At the B3LYP level, K2Mo3O10 in C2/c shows an energy of formation of -2.23 eV/atom.
According to r²SCAN, LiCa3OsO6 in R-3c has a cohesive energy of 5.51 eV per atom.
In experiments on YTaO4 (P2/c), the volume is 12.21 Å³/atom (diffraction). At the RPBE level, M'-YTaO4 in P2/c shows a volume of 13.2 Å³/atom.
When Hg2SO4 (P2/c) is measured, a = 6.277, b = 4.429, c = 8.36 Å (single crystal, 295 K, single-crystal X-ray diffraction, on the paper's own axes). According to GGA-PBE, Hg2SO4 in P2/c has a lattice constant a of 6.297 Å, a lattice constant b of 4.714 Å, a lattice constant c of 8.740 Å and a cell angle β of 92.33 degrees.